Mn$_2$Ag$_4$NaCl$_{12}$ [P2/m] by r2SCAN+U+rVV10 → calculated band gap 0.0 eV
AlCaCsF$_6$ [F-43m] by hybrid DFT (HSE06) → calculated band gap 9.4 eV
HfSO$_7$Se [Pmn2$_1$] by hybrid DFT (HSE06) → calculated band gap 5.9 eV
boron oxide [P3$_2$] by r2SCAN0 → calculated band gap 11.9 eV [measured: B2O3 (α, hexagonal, P3121): band gap = 9.0 eV]
sodium bifluoride [Fdd2] by DFT (PBE) → calculated band gap 6.5 eV
ordered Ga$_{0.5}$Al$_{1.5}$O$_3$ [Pmn2$_1$] by hybrid DFT (HSE06) → calculated band gap 5.8 eV [measured: Ga0.5Al1.5O3 (alloy, R-3c): band gap = 7.88 eV (film, XPS energy-loss onset)]
CaCl2-type platinum dioxide by DFT (PBE) → calculated band gap 0.5 eV [measured: PtO2 (P-3m1): band gap = 1.8 eV (nanostructure, quoted from Jin et al.)]
chalcopyrite zinc silicon nitride by r2SCANh → calculated band gap 4.5 eV
BaTa2O6 [P-31m] by DD-r2SCANH with spin-orbit coupling → calculated band gap 7.2 eV [measured: BaTa2O6 (orthorhombic): band gap = 4.1 eV]
Tl3BiTe3 [Cc] by hybrid DFT (HSE06) → calculated band gap 0.6 eV
CdPbPo2 [P3m1] by hybrid DFT (HSE06) → calculated band gap 0.9 eV
Li2Ba2WO6 [R-3m] by an optimally tuned hybrid with spin-orbit coupling → calculated band gap 5.2 eV